Computed values

crystal & symmetry & system & lab value & theory & remark & calculated bandgap energy [eV] \\
\hline
RbKCl$_{2}$F$_{2}$ & #63 & - & - & r2SCAN meta-GGA & - & 3.3 \\
LiScSTe & #9 & - & - & r2SCAN0 & - & 3.4 \\
IrSbAs & #14 & - & IrSbAs (phase not stated): band gap 0.4 eV (ceramic, approximate thermal gap, sintered sample, data up to 800 K, resistivity versus temperature) & HSE06 hybrid DFT & - & 1.3 \\
AgAlSiSe4 & I-4 & +2% uniaxial strain along [001] & - & HSE06 hybrid DFT & - & 2.9 \\
PbB$_{2}$SnO$_{6}$ & #148 & - & - & LAK & - & 4.3 \\
TiGe & #198 & - & - & HISS & - & 0.0 \\
AsNO & #9 & - & - & B1WC & - & 4.0 \\
Ta$_{4}$Cr$_{3}$ & #139 & at the lattice parameters of Ta$_{4}$Mo$_{3}$ & - & WC & - & 0.0 \\
WO$_{3}$ (tungsten(VI) oxide) & #129 & biaxially strained by -1.2% in the (100) plane & unstrained WO3 (phase not stated): band gap 2.6 eV (direct) & RS-DDH & - & 1.9 \\
beta-tin & #141 & biaxially strained by +1.6% in the (100) plane & unstrained Sn (I41/amd): band gap 0 eV (a metal, no gap) & r2SCAN meta-GGA & - & 0.0 \\
PdAuAgIn$_{2}$ & #156 & - & - & HISS & - & 0.0 \\
GaN (gallium nitride) & - & +2.4% [1$\bar{1}$00] uniaxial strain & unstrained GaN (2H, P63mc): band gap 3.4 eV & SOGGA11 & - & 2.0 \\
LiSn$_{2}$Br$_{5}$ & #1 & - & - & HSE06 hybrid DFT & - & 2.4 \\
GaAl2N3 & Imm2 & at 5 GPa & GaAl2N3 (alloy, P63mc): band gap 4.87 eV (film, optical transmittance and reflectance) & DFT (PBEsol) & - & 3.2 \\
δ-TaNO & - & biaxially strained by +0.75% in the (001) plane & unstrained TaNO (P21/c): band gap 2.5 eV (approximate value) & B3LYP & - & 2.5 \\
ScVO$_{4}$ (scandium vanadate) & #63 & - & ScVO4 (I41/amd): optical gap 3.49 eV (77 K, lowest band of the luminescence excitation spectrum) & HSE06 hybrid DFT & - & 4.7 \\
B$_{2}$Cl$_{3}$I$_{3}$ & #174 & 1 GPa & - & HSE06+D3 & - & 3.5 \\
TiTa$_{4}$Mo & #2 & - & - & DFT (PBEsol) & - & 0.0 \\
In2GaTe2Se & P-3m1 & -1.5% biaxial strain in the (11-20) plane & - & DFT-LDA & - & 0.0 \\
TiSe$_{2}$I$_{2}$ & #12 & at the lattice parameters of ZrSe$_{2}$I$_{2}$ & - & HSE06+D3 & - & 1.7 \\
Al (aluminum) & - & - & band gap 0 eV (a metal, no gap) & HSEsol & - & 0.0 \\
PtSBr2 & P21/m & - & - & HSEsol & - & 2.0 \\
La$_{2}$YO$_{3}$ & #164 & biaxially strained by +1.2% in the (0001) plane & - & DFT-LDA & - & 0.0 \\
KNbO3 & P4mm & - & - & DD-RSH-CAM & - & 4.0 \\
LiNbO$_{2}$ (lithium niobite) & #194 & biaxially strained by -1% in the (10$\bar{1}$0) plane & - & HISS & - & 2.6 \\
Al$_{3}$As$_{2}$Sb & #119 & biaxially strained by -3% in the (001) plane & - & HSE06 hybrid DFT & - & 1.5 \\
Ag$_{2}$Al$_{2}$SSe$_{2}$Te & C2 & biaxially strained by -1% in the (001) plane & - & B1WC & - & 2.3 \\
Sn3Si2 & R-3m & - & - & r2SCAN+SOC & - & 0.0 \\
2H-tungsten diselenide & - & - & band gap 1.2 eV (layer-type) & r2SCAN+rVV10 & - & 1.1 \\
Zn$_{3}$BeN$_{2}$O & #123 & - & - & MS1 & doubtful: the cell isn't fully relaxed & 0.0 \\
Ta$_{4}$W$_{5}$ & #164 & - & - & DFT (PBEsol) & - & 0.0 \\
SnSiO$_{4}$ & #82 & -1.2% [100] uniaxial strain & - & DFT-LDA & - & 3.3 \\